First-principles data

Formula  Space group  Case  lab value  Method  Remark  Result
Mn3Ir3Sn2  P4mm  -  -  GGA-PBEsol  -  volume per atom 14.8 Å3/atom
MoFeCo2P2  P-62m  uniaxial ε_[0001] = +3%, ε_⊥ = 0  -  GGA-PBE  -  net magnetic moment μ 0.42 μB/atom
InAl3N4  Pm  +4.5% biaxial strain in the (001) plane  -  GGA-PBE  -  calculated minimum direct band gap 1.769 eV
ordered Zr0.25Ti0.75N  Pm-3m  -  -  GGA-PBE  -  density of states N(E) averaged over approximately E_F ± 0.2 eV 0.417 states/eV per atom
ordered Ba0.5Sr0.5ZrO3  Imm2  external pressure of 20 GPa  -  r²SCAN  doubtful  b lattice parameter 7.976 angstrom; lattice parameter c 5.746 angstrom
LiAsCr4O8  I-4m2  +1% (001) biaxial strain  -  GGA-PBEsol  -  volume per atom 10.4 Å3/atom
TiNbGe2  Cmmm  -1.5% (001) biaxial strain  -  LAK  -  volume per atom 16.7 Å3/atom
MnZn2Bi2O8  P2_1/c  -  -  PBE+U  -  maximum site-projected spin moment 3.250 μ_B
Li2BiNbO6  R-3  -  -  GGA-PBE  -  CBM effective mass 0.74 m_0
ZrS2  -  sheet, +0.75% uniaxial strain along a shortest lattice vector  -  GFN1-xTB (tight binding)  -  lowest Γ-point phonon frequency excluding acoustic modes (imaginary reported as negative) 159.7 cm^-1
Zn2Sn2C3  R3m  -  -  SevenNet-l3i5 (machine-learned potential)  -  volume per atom 14.6 Å3/atom
4H diamond (C)  P63/mmc  -  C (pyrolytic graphite, P63/mmc): density 2.2 g/cm³ (298 K)  r²SCAN  -  unit-cell edge length a 2.512 angstrom; lattice parameter c 8.287 angstrom; crystal density 3.523 g/cc; ⟨d_NN⟩ 1.540 angstrom; minimum pair distance r_min around C sites 1.540 angstrom
ZrTiGe2  Amm2  +0.75% uniaxial strain along [100]  -  AM05  -  density of states N(E) averaged over approximately E_F ± 0.2 eV 0.482 states/eV per atom
RbI  Pm-3m  on the lattice of KI  unstrained RbI (Fm-3m): static permittivity 4.955 (300 K)  GGA-PBEsol  -  static ε_r 6.6
SnCl4  P2/c  -  -  r2SCANh  -  calculated minimum direct band gap 3.552 eV
InSb  P4/mmm  -  -  vdW-DF-C09  -  density of states N(E) averaged over approximately E_F ± 0.2 eV 0.530 states/eV per atom; average Fermi velocity 10.91 10⁵ m/s
YSc2InN4  Pmm2  +0.8% (001) biaxial strain  -  GGA-PBE  -  calculated band gap 0.78 eV
Re4Se3Te5  P3m1  -  -  rev-vdW-DF2  -  heat of formation 0.13 eV atom⁻¹
BaPbTi2O6  P4/mmm  -  -  WC  doubtful  directionally averaged hole effective mass (harmonic mean) 1.496 m_0
NiAs-type TiAs  P63/mmc  -  a = 3.64, c = 6.15 Å (β, NiAs type)  GGA-PBEsol  -  crystal density 5.953 g/cc; ⟨d_NN⟩ 2.578 angstrom; unit-cell edge length a 3.605 angstrom; lattice parameter c 6.085 angstrom; average Ti-site bond length (8 nearest neighbors) 2.694 angstrom
L10 CoPt  -  opposite spins on successive (001) layers  CoPt (P4/mmm): a = 2.691, c = 3.684 Å (diffraction); CoPt (phase not stated): density 15.7 g/cm³ (X-ray density)  GGA-PBEsol  -  unit-cell edge length a 2.679 angstrom; lattice parameter c 3.606 angstrom; crystal density 16.30 g/cc; ⟨d_NN⟩ 2.615 angstrom
ordered GeS0.25Se0.75  Pm  -  -  r2SCAN+rVV10  -  unit-cell edge length a 4.517 angstrom; b lattice parameter 3.756 angstrom; lattice parameter c 10.87 angstrom; crystal density 5.038 g/cc; ⟨d_NN⟩ 2.505 angstrom; angle between the a and c axes of the conventional cell 90.32 deg
Ag3BiS3  R3c  -  -  MS2  -  directionally averaged hole effective mass (harmonic mean) 0.471 m_0
Al3AsSb2  P3m1  -  -  PET-OMat-S (machine-learned potential)  -  G_Hill 30.29 GPa; Young's modulus (Voigt–Reuss–Hill average) 76.28 GPa; stiffness matrix element C11 95.29 GPa; stiffness matrix element C12 35.90 GPa; stiffness matrix element C13 24.70 GPa; stiffness matrix element C33 114.4 GPa